{"formula": "rhombohedral InGaS3(11-20) surface", "sg": "R3c", "case": "6.4 Å film", "xc": "HSE06@PBE", "calculated smallest direct gap [eV]": 2.138, "expt.": "bulk InGaS3 (P61): band gap 2.73 eV (imaging spectroscopic ellipsometry)"}
{"formula": "CoWP", "sg": "Pnma", "case": "Mn substituting for Co, 1 in 8", "xc": "MACE-MPA-0 (machine-learned potential)", "substitution energy [eV]": -0.31}
{"formula": "monoclinic Ti3W3C5", "sg": "Cm", "case": "neutral missing titanium atom (site 1 of 2), 33-atom cell, from the pure elements", "xc": "LDA", "remark": "doubtful: it includes the strain energy of another functional's geometry", "formation energy [eV]": 5.59}
{"formula": "cubic CaCl2", "sg": "Fm-3m", "xc": "HSEsol", "calculated smallest direct gap [eV]": 6.174, "expt.": "CaCl2 (Pnnm): band gap 10.5 eV (single crystal, XPS and quantum yield)"}